According to HSE06, intermetallic W3Au in Pm-3n, No. 223 (under uniaxial strain of +0.8% in the [111] direction) (remark: doubtful) has a density of states within about 0.2 eV of the Fermi level of 0.627 states/eV per atom. According to HSE06+D3, In7GaSe4S4 in P3m1 (at 2 GPa) has a volume of 26.0 Å³/atom. According to PBEsol, B6NP4As in P3m1, No. 156 has a calculated band gap of 0.15 eV. At the HSE06+D3 level, C8H4N2 in P21/c, No. 14 (at 2 GPa) shows a volume of 10.1 Å³/atom. Experiment gives C8H4N2 (P21/c) at ambient pressure a volume of 11.77 Å³/atom (293 K, diffraction). At the LDA+U+SOC level, an ultrathin sheet of AmOBr (americium(III) oxybromide) shows a largest spin moment on one atom of 5.696 μB and a largest orbital moment on one atom, in size of 1.701 μB. According to PBEsol, SrRh2SiGe in I4mm has a density of states within about 0.2 eV of the Fermi level of 0.314 states/eV per atom, a shear modulus (Hill average) of 69.44 GPa, a Young's modulus (Hill average) of 169.8 GPa, an energy relative to the Cm structure of -3.76 meV/atom, a Poisson's ratio (Hill average) of 0.223 and a longitudinal speed of sound in a polycrystal of 5.169 km/s. At the rVV10 level, C2H6Hg in P21/c, No. 14 shows a volume of 10.7 Å³/atom. At the TPSS level, D022 NbPd3 in I4/mmm shows a volume of 15.3 Å³/atom. As measured, it has a volume of 15.01 Å³/atom (diffraction). According to SevenNet-l3i5 (machine-learned potential), Hf2ZrGeS8 in Cmmm, No. 65 has a volume of 22.4 Å³/atom. At the PBEsol+DMFT level, Nb2VSnSe8 in P3m1 shows a calculated band gap of 0.00 eV. At the HSE06 level, GeO2 (germanium(IV) oxide) in C2/m, No. 12 shows a calculated band gap of 5.60 eV. Experiment gives GeO2 (rutile, P42/mnm) a band gap of 4.68 eV. At the PET-OMat-S (machine-learned potential) level, intermetallic GdAu2Mg in Fm-3m, No. 225 shows a shear modulus (Hill average) of 10.30 GPa, a Young's modulus (Hill average) of 29.55 GPa, an elastic constant C11 of 92.88 GPa, an elastic constant C12 of 66.21 GPa, an elastic constant C44 of 8.66 GPa and a Poisson's ratio (Hill average) of 0.434. At the r2SCAN level, intermetallic FeCoPt in P63/mmc, No. 194 (at 3 GPa) shows a density of states within about 0.2 eV of the Fermi level of 0.288 states/eV per atom, a spin polarisation near the Fermi level of -9.08 % and a largest spin moment on one atom of 3.075 μB. At the TASK level, ordered In0.25Al0.75Sb0.625As0.375 in P3m1, No. 156 (under biaxial strain of -1.5% in the (0001) plane) shows a median energy of the optical transitions of 4.949 eV. At the r2SCAN level, intermetallic MnCo3Pt2Ni2 in P-4m2, No. 115 (at 4 GPa) shows a net moment of 1.43 μB/atom. At the PET-OMat-S (machine-learned potential) level, intermetallic TaTiVMo5 in I4mm, No. 107 shows a volume of 15.7 Å³/atom.